First-principles data

Within SevenNet-0 (machine-learned potential), SnZn2GeO6 [#146] is found to have an elastic stiffness constant C44 of 13.51 GPa, a Hill-averaged Poisson ratio of 0.405, an aggregate compressional wave velocity V_P of 5.445 km/s, a transverse sound velocity v_t of the polycrystalline aggregate of 2.174 km/s and a Θ_D (elastic) of 328.4 K.
Within MACE-MPA-0 (machine-learned potential), the lithium aluminum sulfide LiAlS2 [#156] is found to have an elastic stiffness constant C44 of 11.99 GPa, a Hill-averaged Poisson ratio of 0.314, an aggregate compressional wave velocity V_P of 5.794 km/s, a transverse sound velocity v_t of the polycrystalline aggregate of 3.016 km/s and a Θ_D (elastic) of 369.6 K.
Ga2BN3 [#146] was studied in PET-MAD-S 1.6 (machine-learned potential), where its elastic stiffness constant C44 equals 118.7 GPa, its Hill-averaged Poisson ratio equals 0.256, its Vickers hardness (empirical model) equals 20.87 GPa, its aggregate compressional wave velocity V_P equals 8.608 km/s, its transverse sound velocity v_t of the polycrystalline aggregate equals 4.927 km/s and its Θ_D (elastic) equals 773.7 K.
SnSiC2 [#186] was studied in PET-OMat-S (machine-learned potential), where its elastic stiffness constant C44 equals 93.30 GPa.
Within MACE-MPA-0 (machine-learned potential), intermetallic IrAgRuAl9 [#99] is found to have an elastic stiffness constant C44 of 19.44 GPa.
Within EAM (force field), PdFe [P4/mmm] (on the lattice of NiFe) is found to have an elastic stiffness constant C44 of 144.6 GPa, a Hill-averaged Poisson ratio of 0.402, an aggregate compressional wave velocity V_P of 5.964 km/s, a transverse sound velocity v_t of the polycrystalline aggregate of 2.415 km/s and a Θ_D (elastic) of 362.4 K.
Within PET-MAD-S 1.6 (machine-learned potential), B5N4P [#160] is found to have an elastic stiffness constant C44 of 265.1 GPa.
Within GFN1-xTB (tight binding), Al5P2As3 [#160] is found to have an elastic stiffness constant C44 of 27.48 GPa.
intermetallic W3Pt [#221] (keeping the Ni3Pt lattice) was studied in GGA-PBE, where its elastic stiffness constant C44 equals 455.9 GPa, its Hill-averaged Poisson ratio equals 0.344, its aggregate compressional wave velocity V_P equals 6.933 km/s, its transverse sound velocity v_t of the polycrystalline aggregate equals 3.385 km/s and its Θ_D (elastic) equals 491.8 K.
As measured, BP (F-43m) has a Poisson's ratio of 0.15 (polycrystal, derived from nanoindentation modulus and X-ray bulk modulus), a Knoop hardness of 32 GPa and a Debye temperature of 950 K (calorimetric, T→0 limit from published cryogenic heat capacities). Within GFN1-xTB (tight binding), wurtzite BP [#186] is found to have an elastic stiffness constant C44 of 114.1 GPa, a Hill-averaged Poisson ratio of 0.171, a Vickers hardness (empirical model) of 20.69 GPa, an aggregate compressional wave velocity V_P of 10.92 km/s, a transverse sound velocity v_t of the polycrystalline aggregate of 6.879 km/s and a Θ_D (elastic) of 985.1 K.
Within GGA-PBEsol, CuPt-ordered In2PAs [#160] (remark: doubtful) is found to have an elastic stiffness constant C44 of 25.07 GPa, a Hill-averaged Poisson ratio of 0.294, a Vickers hardness (empirical model) of 4.276 GPa, an aggregate compressional wave velocity V_P of 4.321 km/s, a transverse sound velocity v_t of the polycrystalline aggregate of 2.334 km/s and a Θ_D (elastic) of 259.2 K.
W2VGe3Si3 [#107] was studied in PET-OMat-S (machine-learned potential), where its elastic stiffness constant C44 equals 148.0 GPa, its Hill-averaged Poisson ratio equals 0.196, its aggregate compressional wave velocity V_P equals 6.167 km/s, its transverse sound velocity v_t of the polycrystalline aggregate equals 3.792 km/s and its Θ_D (elastic) equals 513.4 K.
Within SevenNet-l3i5 (machine-learned potential), intermetallic AuAg2PdIn [#160] is found to have an elastic stiffness constant C44 of 26.76 GPa, a Hill-averaged Poisson ratio of 0.412, an aggregate compressional wave velocity V_P of 3.222 km/s, a transverse sound velocity v_t of the polycrystalline aggregate of 1.246 km/s and a Θ_D (elastic) of 158.9 K.
AuNi3In2 [P-6m2] was studied in MACE-MPA-0 (machine-learned potential), where its elastic stiffness constant C44 equals 31.11 GPa.
Within MACE-MPA-0 (machine-learned potential), NaLiTa2O6 [R32] is found to have an elastic stiffness constant C44 of 80.18 GPa, a Hill-averaged Poisson ratio of 0.246, an aggregate compressional wave velocity V_P of 6.049 km/s, a transverse sound velocity v_t of the polycrystalline aggregate of 3.510 km/s and a Θ_D (elastic) of 511.8 K.
Within MACE-MPA-0 (machine-learned potential), SiSn [R-3m] is found to have an elastic stiffness constant C44 of 18.72 GPa, a Hill-averaged Poisson ratio of 0.352, a Vickers hardness (empirical model) of 2.698 GPa, an aggregate compressional wave velocity V_P of 4.167 km/s, a transverse sound velocity v_t of the polycrystalline aggregate of 1.992 km/s and a Θ_D (elastic) of 222.1 K.
Ga3ScO6 [R3] was studied in SevenNet-l3i5 (machine-learned potential), where its elastic stiffness constant C44 equals 64.83 GPa, its Hill-averaged Poisson ratio equals 0.323, its aggregate compressional wave velocity V_P equals 7.129 km/s, its transverse sound velocity v_t of the polycrystalline aggregate equals 3.647 km/s and its Θ_D (elastic) equals 554.8 K.
cristobalite-type BAsO4 [I-4] was studied in MACE-MPA-0 (machine-learned potential), where its elastic stiffness constant C44 equals 48.57 GPa, its Hill-averaged Poisson ratio equals 0.159, its aggregate compressional wave velocity V_P equals 5.491 km/s, its transverse sound velocity v_t of the polycrystalline aggregate equals 3.497 km/s and its Θ_D (elastic) equals 495.4 K.
Within MACE-MPA-0 (machine-learned potential), the titanium molybdenum chromium nitride TiMo4Cr3N8 [#156] is found to have an elastic stiffness constant C44 of 150.6 GPa, a Hill-averaged Poisson ratio of 0.298, an aggregate compressional wave velocity V_P of 8.681 km/s, a transverse sound velocity v_t of the polycrystalline aggregate of 4.659 km/s and a Θ_D (elastic) of 733.2 K.
the magnesium tin nitride MgSnN2 [#156] was studied in PET-OMat-S (machine-learned potential), where its elastic stiffness constant C44 equals 49.95 GPa, its Hill-averaged Poisson ratio equals 0.273, its aggregate compressional wave velocity V_P equals 6.228 km/s, its transverse sound velocity v_t of the polycrystalline aggregate equals 3.478 km/s and its Θ_D (elastic) equals 473.2 K.
Within MACE-MPA-0 (machine-learned potential), the cobalt copper antimonide Co3Cu3Sb2 [#115] is found to have an elastic stiffness constant C44 of 60.28 GPa.
the indium gallium arsenide InGa2As3 [#156] was studied in PET-OMat-S+D3(BJ) (machine-learned potential), where its elastic stiffness constant C44 equals 26.97 GPa, its Hill-averaged Poisson ratio equals 0.282, its Vickers hardness (empirical model) equals 4.650 GPa, its aggregate compressional wave velocity V_P equals 4.355 km/s, its transverse sound velocity v_t of the polycrystalline aggregate equals 2.401 km/s and its Θ_D (elastic) equals 273.1 K.
As measured, Ag (Fm-3m) has a C44 of 46.1 GPa (fcc, 298 K), a Poisson's ratio of 0.37 (polycrystal, 295 K), a longitudinal speed of sound of 3.65 km/s (isotropic), a transverse speed of sound of 1.6 km/s (0.99 fine) and a Debye temperature of 212 K (fcc, at T near the Debye temperature, x-ray diffraction). Within AM05, Ag is found to have an elastic stiffness constant C44 of 54.30 GPa, a Hill-averaged Poisson ratio of 0.360, an aggregate compressional wave velocity V_P of 3.880 km/s, a transverse sound velocity v_t of the polycrystalline aggregate of 1.813 km/s and a Θ_D (elastic) of 238.0 K.
Within EAM (force field), Fe4CoPt2Ni [R3m] is found to have an elastic stiffness constant C44 of 62.62 GPa.